{"compound": "TlAlPo2", "space_group": "#140", "method": "GGA-PBEsol", "K0 [GPa]": 28}
{"compound": "CoPdAu2In", "space_group": "P3m1", "system": "+2% uniaxial strain along [0001]", "method": "r²SCAN", "atomic volume [Å³ per atom]": 18.3}
{"compound": "TaFeNi2", "space_group": "#38", "method": "r²SCAN", "net magnetization [Bohr magnetons per atom]": 0.37}
{"compound": "HfZrC2", "space_group": "P-6m2", "method": "MACE-MPA-0 (machine-learned potential)", "configurational energy (P63/mmc ordering taken as zero) [meV/atom]": 7.198}
{"compound": "orthorhombic bismuth nickelate", "method": "r²SCAN", "remark": "doubtful: a missing or small moment may come from starting with too little spin, or none", "DOS within ~0.4 eV of EF [states/eV per atom]": 0.389}
{"compound": "Co3Ni4", "space_group": "#139", "system": "+2.4% uniaxial strain along [001]", "method": "r²SCAN", "DOS within ~0.2 eV of EF [states/eV per atom]": 0.933, "degree of spin polarisation around EF [%]": -72.80, "max. atomic spin moment ms [μB]": 1.928}
{"compound": "TlTeS", "space_group": "#14", "method": "r²SCAN", "theoretical energy band gap [eV]": 0.00}
{"compound": "NbRu4Al3", "space_group": "#65", "system": "-0.8% biaxial strain in the (100) plane", "method": "GGA-PBEsol", "theoretical energy band gap [eV]": 0.00}
{"compound": "GaSnO3", "space_group": "#162", "method": "GGA-PBEsol", "ΔHf [eV per atom]": -1.65}
{"compound": "SnGe2STe2", "space_group": "#164", "method": "MS2", "DOS within ~0.2 eV of EF [states/eV per atom]": 0.033}
{"compound": "ZnSn3O4", "space_group": "#107", "method": "r2SCAN+D3(BJ)", "theoretical lowest direct band-gap energy E_dir [eV]": 2.168}
{"compound": "Hf4Ag3AuCu16", "space_group": "#215", "system": "at 4.5 GPa", "method": "GGA-PBEsol", "DOS within ~0.4 eV of EF [states/eV per atom]": 0.432}
{"compound": "IrRhSi2", "space_group": "#11", "system": "+0.5% biaxial strain in the (010) plane", "method": "SevenNet-l3i5 (machine-learned potential)", "E_strain [meV/atom]": 0.421, "mean biaxial stress (tension positive) [GPa]": 0.975}
{"compound": "Lu3PdNi2", "space_group": "#123", "system": "-2% biaxial strain in the (100) plane", "method": "PBEsol+DMFT", "theoretical energy band gap [eV]": 0.00}
{"compound": "MnZnB", "space_group": "#65", "method": "r²SCAN", "atomic volume [Å³ per atom]": 10.9}
{"compound": "Mg2Y2O5", "space_group": "#194", "system": "on the lattice of Mg2Sc2O5", "method": "vdW-DF2", "theoretical lowest direct band-gap energy E_dir [eV]": 3.272}
{"compound": "C5H4N2O3Se2", "space_group": "#2", "system": "at 3 GPa", "method": "HSE06+D3", "theoretical lowest direct band-gap energy E_dir [eV]": 3.091}
{"compound": "ordered ZnSn0.75Si0.25P2", "space_group": "#5", "system": "+2.4% biaxial strain in the (001) plane", "method": "GGA-PBEsol", "remark": "doubtful", "conduction-band effective mass [m_0]": 0.09}
{"compound": "Zr2PdS6", "space_group": "#2", "system": "on the lattice of Ti2PdS6", "method": "HSE06+D3", "remark": "doubtful", "mh* (harmonic average over directions) [m_0]": 0.835}
{"compound": "Pb2HgTe2Cl2", "space_group": "C2/m", "method": "r²SCAN", "ρ_calc [g/cc]": 6.795, "mean nearest-neighbour distance [angstrom]": 2.898, "a-axis length [angstrom]": 14.48, "b-axis lattice constant [angstrom]": 4.527, "c [angstrom]": 7.983, "∠(a, c) of the conventional cell [°]": 118.5}
{"compound": "HfSiO4 (hafnium orthosilicate)", "space_group": "#216", "system": "+2.4% uniaxial strain along [110], other dimensions held", "method": "AM05", "E_strain [meV/atom]": 5.946, "axial stress under uniaxial loading (tensile positive) [GPa]": 3.401}
{"compound": "PbMgS2", "space_group": "#122", "method": "r²SCAN", "theoretical lowest direct band-gap energy E_dir [eV]": 2.114}
{"compound": "GeSe2", "space_group": "P41212", "method": "vdW-DF3-opt1", "ΔHf [eV per atom]": -0.15, "measured": "GeSe2 (phase not stated): formation enthalpy = -93.2 kJ/mol, or -0.32198 eV/atom (298.15 K)"}
{"compound": "ordered Mg0.25Zn0.75Se", "space_group": "#215", "method": "HSE06", "ρ_calc [g/cc]": 4.648, "mean nearest-neighbour distance [angstrom]": 2.487, "a-axis length [angstrom]": 5.765, "average nearest-neighbor distance at the 4-coordinate Se site [angstrom]": 2.497}
{"compound": "pyrolusite (manganese dioxide)", "method": "MACE-MPA-0 (machine-learned potential)", "atomic volume [Å³ per atom]": 9.8, "measured": "volume = 9.26 Å³/atom (diffraction)"}
{"compound": "ordered In0.25Al0.75P0.5As0.5", "space_group": "#35", "method": "PET-MAD-S 1.6 (machine-learned potential)", "ΔHf [eV per atom]": -0.58}
{"compound": "K3AlF6 (potassium hexafluoroaluminate)", "space_group": "#139", "method": "HSE06", "remark": "doubtful", "mh* (harmonic average over directions) [m_0]": 6.522}
{"compound": "MnFeGe2", "space_group": "P4/mmm", "system": "P4/mmm order with 33% unlike pairs", "method": "PET-OMat-S (machine-learned potential)", "total energy with respect to the P4/mmm configuration with 67% unlike-atom pairs [meV/atom]": 6.539}
{"compound": "AlAsO4", "space_group": "C2221", "system": "on the lattice of GaAsO4", "method": "SCAN0", "theoretical energy band gap [eV]": 7.49}
{"compound": "ordered Ge0.5Sn0.5S0.5Te0.5", "space_group": "#11", "method": "PET-OMAD-S (machine-learned potential)", "ΔHf [eV per atom]": -0.26}
{"compound": "Al3BN3Sb", "space_group": "#38", "method": "GGA-PBEsol", "ΔHf [eV per atom]": -0.61}
{"compound": "ordered Ga0.5Al0.5P0.5As0.5", "space_group": "#156", "system": "+1.5% biaxial strain in the (0001) plane", "method": "GGA-PBEsol", "conduction-band effective mass [m_0]": 0.09}